{"compound": "strontium hydride bromide (SrHBr)", "space_group": "No. 129", "method": "r²SCAN", "volume [Å^3/atom]": 21.8, "experiment": "volume 21.99 Å³/atom (diffraction)"}
{"compound": "Cs₄PbSn₃", "space_group": "No. 9", "method": "r²SCAN", "E_hull (compound itself excluded from the hull) [meV atom⁻¹]": 10}
{"compound": "Pb29O50", "space_group": "Pm", "system": "no spin", "method": "r2SCAN+rVV10", "shear modulus μ [GPa]": 16.2, "Young's modulus (Y) [GPa]": 41}
{"compound": "CaFe2O4-type AlNaO₄Si", "method": "r²SCAN", "calculated electronic band gap [eV]": 5.97}
{"compound": "BrCrF₂", "space_group": "No. 141", "method": "r2SCAN+U", "largest altermagnetic splitting between spin-up and spin-down bands [eV]": 0.29, "mean altermagnetic spin-splitting energy ⟨ΔE⟩ [eV]": 0.040, "E(lowest non-altermagnetic order) − E(lowest altermagnetic order) [meV per magnetic atom]": 10.2}
{"compound": "CuLiO₄Pa", "space_group": "No. 74", "method": "r²SCAN", "volume [Å^3/atom]": 13.2}
{"compound": "Li3Mn2In3O8", "space_group": "R3m", "method": "r2SCAN+U", "total magnetic moment per atom [μ_B/atom]": 0.00}
{"compound": "AgSTl", "space_group": "No. 11", "method": "HSE", "calculated min. direct gap [eV]": 1.64}
{"compound": "Ge₃Ra", "space_group": "No. 194", "method": "r²SCAN", "formation enthalpy [eV per atom]": -0.32}
{"compound": "Cl₇Mn₂Mo", "space_group": "No. 1", "method": "r2SCAN+rVV10", "mass density [g/cm³]": 3.26, "E_hull (compound itself excluded from the hull) [meV atom⁻¹]": 20, "cohesion energy [eV per atom]": 3.70}
{"compound": "As₂Ni₄Sc", "space_group": "No. 136", "method": "r²SCAN", "mass density [g/cm³]": 7.75, "E_hull (compound itself excluded from the hull) [meV atom⁻¹]": -22, "cohesion energy [eV per atom]": 4.66, "density of states at the Fermi level [per eV per atom]": 0.62}
{"compound": "Ir₆Mn₆Re", "space_group": "No. 71", "method": "r²SCAN", "volume [Å^3/atom]": 13.8}
{"compound": "orthorhombic perovskite NaO₃Os", "method": "GGA-PBE", "mass density [g/cm³]": 7.81, "E_hull (compound itself excluded from the hull) [meV atom⁻¹]": -6, "cohesion energy [eV per atom]": 5.03}
{"compound": "ZrTiAs2", "space_group": "P63mc", "method": "r²SCAN", "mass density [g/cm³]": 6.35, "E_hull (compound itself excluded from the hull) [meV atom⁻¹]": 9, "cohesion energy [eV per atom]": 5.22, "density of states at the Fermi level [per eV per atom]": 0.41}
{"compound": "Be₃Cl₂O₈S₂", "space_group": "No. 82", "method": "HSE", "formation enthalpy [eV per atom]": -1.81}
{"compound": "CoNiSi₂U", "space_group": "No. 129", "method": "r²SCAN", "incompressibility [GPa]": 156}
{"compound": "CoFe₂O₆Tc", "space_group": "No. 146", "method": "r2SCAN+U", "volume [Å^3/atom]": 10.4}
{"compound": "BaF2", "space_group": "P-62m", "method": "GGA-PBE", "volume [Å^3/atom]": 18.3, "experiment": "BaF2 (Fm-3m): volume 19.86 Å³/atom (diffraction)"}
{"compound": "manganese(IV) oxyhydroxide (MnO(OH)₂)", "space_group": "No. 1", "method": "r2SCAN+rVV10", "mass density [g/cm³]": 3.57, "E_hull (compound itself excluded from the hull) [meV atom⁻¹]": 35, "cohesion energy [eV per atom]": 4.32, "experiment": "MnO(OH)2 (amorphous): density 2.58 g/cm³"}
{"compound": "AuKS₂", "space_group": "No. 127", "method": "r2SCAN+rVV10", "total magnetic moment per atom [μ_B/atom]": 0.00}
{"compound": "Na₂O₄RbV", "space_group": "No. 31", "method": "r²SCAN", "formation enthalpy [eV per atom]": -2.35}
{"compound": "HfLa₂N₂Se₂", "space_group": "No. 139", "method": "an optimally tuned hybrid (PBE-based)", "optimally tuned short-range exact-exchange fraction [%]": 30.6, "mean-square spread of the Wannier orbital chosen for optimal tuning [Å²]": 3.00}
{"compound": "magnesium indium telluride (MgIn₂Te₄)", "space_group": "No. 121", "method": "HSE", "calculated electronic band gap [eV]": 1.22}
{"compound": "AuBr₆CuRb₂", "space_group": "No. 139", "method": "r2SCAN+rVV10", "mass density [g/cm³]": 5.02, "E_hull (compound itself excluded from the hull) [meV atom⁻¹]": -5, "cohesion energy [eV per atom]": 2.87}
{"compound": "MnMoO4", "space_group": "I41/a", "method": "r²SCAN", "total magnetic moment per atom [μ_B/atom]": 0.00}
{"compound": "NbI2Cl2", "space_group": "Immm", "method": "r2SCAN+rVV10", "formation enthalpy [eV per atom]": -1.12}
{"compound": "CsCrO3F", "space_group": "Cc", "method": "r²SCAN", "volume [Å^3/atom]": 19.5}
{"compound": "Rb2PdI6", "space_group": "Fm-3m", "method": "HSE", "calculated min. direct gap [eV]": 0.58}
{"compound": "CdSe₄Tl₂Zr", "space_group": "No. 121", "method": "HSE", "calculated min. direct gap [eV]": 1.93}
{"compound": "MnPTi", "space_group": "No. 62", "method": "r²SCAN", "mass density [g/cm³]": 5.73, "E_hull (compound itself excluded from the hull) [meV atom⁻¹]": -91, "cohesion energy [eV per atom]": 4.83, "density of states at the Fermi level [per eV per atom]": 0.21}
{"compound": "O₄TeZn", "space_group": "No. 82", "method": "r²SCAN", "calculated min. direct gap [eV]": 2.82}
{"compound": "RbKPb2S3", "space_group": "Cc", "method": "r2SCAN+rVV10", "formation enthalpy [eV per atom]": -0.96}